First-principles data

GGA-PBEsol gives phi-AgIn2 [#140] (-4.5% biaxial strain in the (110) plane, other dimensions held) (remark: without LO-TO splitting) an ω_max(Γ) of 226 cm-1.

AM05 gives Br2I4InRb2Sc [#2] a calculated electronic band gap of 2.0 eV.

HSE06 gives CN4Nb4Ta [#156] (remark: doubtful: it includes the strain energy of another functional's geometry) a ΔHf of -1.1 eV per atom.

GGA-PBEsol predicts that Ge2HfLaPt2 [#164] has a mass per unit volume of 12.11 g/cc, a mean NN distance of 2.691 Å, a lattice parameter a of 4.353 Å, a c-axis lattice parameter of 7.130 Å and a mean bond length between the Hf site and its 12 nearest neighbours of 2.901 Å.

r²SCAN gives Al3As2GaPSb [#6] a reciprocal of the direction-averaged inverse hole effective mass of 0.249 m_0, an ω_max(Γ) of the simulation cell of 409.2 cm-1 and an energy of mixing ΔE_mix (reference states: GaAl3As3Sb and GaAl3P3Sb, both in space group Amm2) of 1.049 meV per atom.

GGA-PBEsol predicts that K2Li2SSe [#99] (remark: doubtful) has a reciprocal of the direction-averaged inverse hole effective mass of 1.019 m_0.

LDA predicts that PSe2Zr2 [#12] has a near-Fermi-level density of states (DOS, window half-width ≈ 0.4 eV) of 0.337 states/eV per atom.

M06-SX gives In3AlP4 [Pmm2] (on the lattice of In3AlAs4) a calculated electronic band gap of 1.3 eV. When In3AlP4 (alloy, P63mc) is measured, the band gap is 2.05 eV (nanostructure, 300 K, cathodoluminescence).

GGA-PBEsol predicts that AlGa3InSb5 [#160] (+2% biaxial strain in the (0001) plane) has a lowest zone-center optical phonon frequency (negative if imaginary) of 29.42 cm-1.

GGA-PBEsol predicts that GeMo2Si [#65] has a lowest zone-center optical phonon frequency (negative if imaginary) of -148.5 cm-1.

r²SCAN gives Al2As2InP [#156] (-1% uniaxial strain along [0001]) a calculated minimum direct energy gap of 1.544 eV.

EAM (force field) gives Ag3Pt5 [#38] a G_VRH of 55.83 GPa, a Hill-averaged Young's modulus of 154.3 GPa, a Poisson's ratio (Voigt–Reuss–Hill average) of 0.381, an aggregate compressional wave velocity VP of 4.066 km/s, a transverse wave speed cT in a polycrystalline solid of 1.780 km/s and a θD from the mean sound velocity of 241.0 K.

GGA-PBEsol gives AuRhSe2 [#166] a ΔHf of -0.3 eV per atom.

revPBE0 predicts that Ag2Ga2S3Te [#5] has a compression modulus of 51 GPa.

LDA gives P2Zn [#33] a lowest zone-center optical phonon frequency (negative if imaginary) of 83.46 cm-1.

r²SCAN predicts that purple plague (Al2Au) has a volume of 18 Å^3/atom. When it is measured, the volume is 18.00 Å³/atom (diffraction).

GGA-PBEsol gives K2Na2SeTe [P4mm] a C33 of 33.78 GPa, a C44 of 10.27 GPa, a Poisson's ratio (Voigt–Reuss–Hill average) of 0.268, an aggregate compressional wave velocity VP of 3.430 km/s, a transverse wave speed cT in a polycrystalline solid of 1.931 km/s and a θD from the mean sound velocity of 203.4 K.

HSE06 predicts that CaCdO6SrTe [#8] (remark: without LO-TO splitting) has an ω_max(Γ) of 746 cm-1.

rVV10 gives GeS3Se3Zr2 [#156] a G_VRH of 19.66 GPa, a Hill-averaged Young's modulus of 50.10 GPa, a C11 of 108.8 GPa, a C12 of 33.52 GPa, a C13 of 13.96 GPa and a C33 of 39.78 GPa.

LDA predicts that β-GaS [#194] (+2.4% shear strain between [1-100] and [0001]) has a lowest zone-center optical phonon frequency (negative if imaginary) of 22.49 cm-1.

HISS+SOC predicts that CaHfNa2Te4 [#10] (remark: doubtful) has a conduction-band effective mass of 0.42 m_0.

r²SCAN predicts that Ba2Ca2OSb2 [#139] has a volume of 30 Å^3/atom.

r²SCAN gives Au2Bi2Cs3K [#6] a volume of 42 Å^3/atom.

r²SCAN gives Au3SbSe4 [#215] a mass per unit volume of 9.068 g/cc, a mean NN distance of 2.703 Å, a lattice parameter a of 5.732 Å and a mean bond length between the Sb site and its 4 nearest neighbours of 2.866 Å.

HSE06 gives Ca3InO [Pm-3m] a ΔHf of -1.4 eV per atom.

r²SCAN gives Al2As4In3Sb [#44] a lowest zone-center optical phonon frequency (negative if imaginary) of 43.25 cm-1.

HSE06 predicts that GeHgLi2S2Se2 [#5] has a conduction-band effective mass of 0.20 m_0.

vdW-DF3-opt2 predicts that α-O2Pb (+1% uniaxial strain along [100]) has an E_strain of 0.361 meV per atom and a σ (uniaxial, tension positive) of 0.848 GPa.

PET-OMat-S (machine-learned potential) predicts that AgCu3Pt2 [#156] has a C44 of 43.44 GPa, a Poisson's ratio (Voigt–Reuss–Hill average) of 0.336, an aggregate compressional wave velocity VP of 4.255 km/s, a transverse wave speed cT in a polycrystalline solid of 2.116 km/s and a θD from the mean sound velocity of 292.1 K.

AM05 gives MoRu5Si4 [#123] a volume of 13 Å^3/atom.

r²SCAN+SOC predicts that Ge9Si7 [#156] (+0.8% uniaxial strain along [0001]) has an E_strain of 0.827 meV per atom and a σ (uniaxial, tension positive) of 1.533 GPa.

GGA-PBEsol gives BGa2P3 [#119] (on the lattice of Al2BP3) a mean NN distance of 2.203 Å and a mean bond length between the Ga site and its 4 nearest neighbours of 2.320 Å.